Within DFT (LDA), Cs2HgF4 (I4/mmm, tetragonal) (-3% isotropic strain within the (001) plane) is found to have a static dielectric constant of 11. Within DFT-PBEsol, RuRhCo2 (P3m1, trigonal) (+1.5% isotropic strain within the (0001) plane) is found to have a volume of 12 Å³ per atom. ordered Ge0.875Si0.125 (Amm2, orthorhombic) was studied in DFT-r2SCAN, where its lattice constant a equals 3.992 Å, its lattice constant b equals 7.981 Å, its lattice constant c equals 11.29 Å, its density equals 4.956 g/cm³ and its mean distance to the nearest neighbour equals 2.430 Å. YScAlN3 (Imm2, orthorhombic) (+3.6% isotropic strain within the (001) plane) was studied in DFT-r2SCAN, where its volume equals 12 Å³ per atom. Within PBE+U, Ba2CoVO6 (P-3m1, trigonal) is found to have a net magnetic moment of 0.0 μB per atom. LiMg2Mn3O8 (R3m, rhombohedral) (at p = 15 GPa) was studied in DFT-PBEsol, where its density of states within about 0.4 eV of the Fermi level equals 0.191 states/eV per atom, its spin polarisation near the Fermi level equals -97.60 % and its largest spin moment on one atom equals 2.453 μB. Within GFN1-xTB (tight binding), CuPt-ordered InP0.5As0.5 (R3m, rhombohedral) (+2% isotropic strain within the (0001) plane) is found to have an energy relative to the unstrained cell of 6.574 meV/atom and a mean in-plane stress, positive in tension of 1.921 GPa. Within rSCAN, LaYCF (R3m) is found to have a density of states at the Fermi level of 0.373 states/eV per atom and a mean Fermi velocity of 5.107 10⁵ m/s. Sc2GaN3 (Immm) was studied in revPBE, where its calculated band gap equals 0.9 eV. Within DFT (LDA), TiCo2Al (P4/mmm, tetragonal) (-0.8% [001] uniaxial strain) is found to have a volume of 12 Å³ per atom. InMnNb2O8 (C2/c, monoclinic) was studied in DFT-r2SCAN, where its largest spin moment on one atom equals 3.730 μB. Within RPBE, CeAg2Si2 (I4/mmm, tetragonal) is found to have a net magnetic moment of 0.1 μB per atom. Within PBE0+D3(BJ)-ATM, GeSe2O6 (P21/c, monoclinic) (fixed TiSe2O6 cell) is found to have a calculated band gap of 4.8 eV. As measured, unstrained GeSe2O6 (P21/c) has a band gap of 5.27 eV (powder, optical diffuse reflectance). ordered W0.75Mo0.25S2 (P-6m2, hexagonal) was studied in vdW-DF-cx, where its formation energy equals -1.1 eV per atom. Pb3HgTe4 (R3m, rhombohedral) was studied in DFT-PBEsol, where its hole mass (harmonic mean over directions) equals 0.402 m_e. Within DFT (LDA), B2 FeCo (Pm-3m, cubic) is found to have a density of states within about 0.2 eV of the Fermi level of 0.835 states/eV per atom, a spin polarisation near the Fermi level of -68.46 % and a largest spin moment on one atom of 2.565 μB. In experiments on it, the ordered moment is 3 μB (B2, for Fe, ordered alloy, approximate value, polarised neutron diffraction). Within DFT-PBEsol, Ba2TeSeO6 (Pm, monoclinic) is found to have a mean electron effective mass of 1.38 electron masses. delta′-dititanium nitride (+1.5% isotropic strain within the (001) plane) was studied in AM05, where its density of states within about 0.2 eV of the Fermi level equals 0.458 states/eV per atom, its energy relative to the unstrained cell equals 8.464 meV/atom and its mean in-plane stress, positive in tension equals 6.580 GPa. Within BLYP, ordered Zr1.5Hf1.5N4 (R-3m, rhombohedral) is found to have a formation energy of -1.7 eV per atom. Within DFT-PBE, half-Heusler MnPtSn (F-43m, cubic) (ε_biax = +2% in the (111) plane, all other strains zero) is found to have a net magnetic moment of 1.2 μB per atom. Experimentally, unstrained MnPtSn (F-43m) has a saturation moment per atom of 1.17 μB (ground state). Within PET-OMat-S (machine-learned potential), Li2FeCoO4 (C2/m, monoclinic) is found to have a shear modulus (Hill average) of 62.95 GPa and a Young's modulus (Hill average) of 159.8 GPa. Mg2PtZn (P4/mmm, tetragonal) (fixed Li2PtZn cell) was studied in DFT-PBE (remark: doubtful), where its mean Fermi velocity equals 9.114 10⁵ m/s. Within HSE06@PBE, Ga5BP6 (Cm, monoclinic) is found to have a calculated band gap of 1.9 eV. Sr2ZrSnO6 (P4/mmm) was studied in DFT (LDA), where its calculated band gap equals 2.9 eV.